DFT results

AlV(BO₃)₂ (space group #148) was studied in r2SCAN+U (remark: the magnetic order is undecided), where its largest atomic magnetic moment equals 1.60 Bohr magnetons, its saturation magnetic polarisation Js equals 0.28 T and its energy advantage of parallel spin alignment over the best alternative arrangement equals 0.0 meV per magnetic atom.
Within HSE06, Ti(N₃)Cl₃ (space group #2) is found to have a calculated band gap of 3.55 eV.
InCl (space group #129) was studied in r2SCAN, where its formation energy from the elements equals -0.95 eV/atom. Experimentally, InCl (II) has a formation enthalpy of -44.5 kcal/mol, or -0.965 eV/atom (298 K).
Within r2SCAN+rVV10, CrCl3 (space group R-3c) is found to have a mass density of 3.27 g/cc, an E_compound − E_competing phases of 116 meV/atom and a cohesive energy (E_coh) of 3.40 eV/atom. Experiment gives CrCl3 (hexagonal) a density of 2.87 g/cm³ (298 K). Experiment gives CrCl3 (phase not stated) a cohesive energy of 3.19 eV per atom (heats of formation).
Within r2SCAN, EuHg₃ (space group #194) is found to have a formation energy from the elements of -0.43 eV/atom.
FeSi₄P₄ (space group #1) was studied in r2SCAN, where its formation energy from the elements equals -0.27 eV/atom.
Within r2SCAN, zinc-blende InBi is found to have a volume per atom of 38.6 Å³ per atom. Experimentally, InBi (P4/nmm) has a volume of 29.88 Å³/atom (diffraction).
Pr₂PdSb₄ (space group #115) was studied in PBEsol, where its mass density equals 7.72 g/cc and its density of states at the Fermi level equals 0.45 per eV per atom.
Within r2SCANh, Lu₂Hf₅O₁₃ (space group #2) is found to have a formation energy from the elements of -3.84 eV/atom.
Zn(OH)2 (space group P-3m1) was studied in HSE06, where its calculated band gap equals 4.56 eV.
Within HSE06+D3, KAuCO₃ (space group #65) is found to have a calculated lowest direct bandgap of 1.69 eV, a mass density of 5.59 g/cc and an E_compound − E_competing phases of 47 meV/atom.
Li₂CdAl₂Te₅ (space group #5) was studied in HSEsol, where its volume per atom equals 30.0 Å³ per atom.